r2SCAN gives CaIrF6 (R-3, no. 148) (remark: the magnetic order is undecided) a net magnetic moment of 0.1 μB/atom.
r2SCAN predicts that a GaNb3O9(102) slab (Pmc21, no. 26) has a surface energy of 0.9 J/m2.
r2SCAN gives Rh4Pd2In2C (P4/mmm, no. 123) a density of 10.97 g/cm³, an energy above competing phases of 41 meV/atom, a cohesive energy of 4.99 eV/atom and a states at Fermi level of 0.79 per eV per atom.
r2SCAN predicts that CaGaP (Pnma, no. 62) (remark: without scattering by electrons; metallic, and in good metals electrons carry most of the heat; the lattice part leaves out scattering by electrons, so may be too high) has a lattice thermal conductivity along a at 300 K by the Boltzmann equation in r2SCAN of 3.15 W/(m K), a lattice thermal conductivity along b at 300 K by the Boltzmann equation in r2SCAN of 5.68 W/(m K), a lattice thermal conductivity along c at 300 K by the Boltzmann equation in r2SCAN of 3.00 W/(m K), a mean lattice thermal conductivity with one isotope of each element at 300 K by the Boltzmann equation in r2SCAN of 3.97 W/(m K) and a lattice thermal conductivity in its best direction at 300 K by the Boltzmann equation in r2SCAN of 5.68 W/(m K).
r2SCAN predicts that Zr3N4 (Pnma) has a shear modulus of 97 GPa and a Young's modulus of 250 GPa. Measurements on Zr3N4 (Pnma) find a Young's modulus of 171.5 GPa (film, mean of five paired hardness and modulus readings).
r²SCAN+U gives Cu2Ti3O8 (C2/m, no. 12) a calculated least direct gap of 2.18 eV.
r²SCAN+rVV10 gives an As2Se2S(20-1) slab (C2/m, no. 12) a surface energy of 0.3 J/m2.
PBEsol gives A15 V3Si a density of 5.98 g/cm³, an energy above competing phases of -32 meV/atom and a states at Fermi level of 1.85 per eV per atom. In experiments on V3Si (Pm-3n), the density is 5.67 g/cm³ (X-ray).
HSE06 gives double perovskite Sr2LaBiO6 a calculated least direct gap of 3.93 eV.
r²SCAN+U predicts that Ca3LaCr2Ti2O12 (P1, no. 1) has a calculated height of the onset of absorption above the band gap of 0.05 eV, a birefringence at 589 nm of 0.162 and a refractive index at 589 nm of 2.40.
r2SCAN predicts that the (010) surface of NdTaO4 (P2/c) has a surface energy of 0.8 J/m2.
r²SCAN, from the optical spectrum predicts that NdCu2Si2 (I4/mmm, no. 139) has a plasma energy of the free electrons of 5.26 eV.
r²SCAN+rVV10 gives AuGeTe (Pca21, no. 29) a density of 9.49 g/cm³, an energy above competing phases of 24 meV/atom, a cohesive energy of 3.49 eV/atom and a states at Fermi level of 0.47 per eV per atom.
r²SCAN with the gap of HSE06, with independent particles gives Mg2ZnN2 (I4/mmm, no. 139) a highest principal refractive index at 1550 nm of 2.71.
r²SCAN+U gives Ba3MnSb2O9 (C2/c, no. 15) a density of 6.41 g/cm³ and an energy above competing phases of -29 meV/atom.
Boltzmann equation in the hybrid HSE06, with Mg's mass set to 112.4 predicts that MgP4 (P21/c, no. 14) (temperature: 300, grain: 20, mass of: Mg, mass: 112.4) has a mean lattice thermal conductivity in grains of 20 nm at 300 K by the Boltzmann equation in HSE06, with one element's mass changed of 1.63 W/(m K).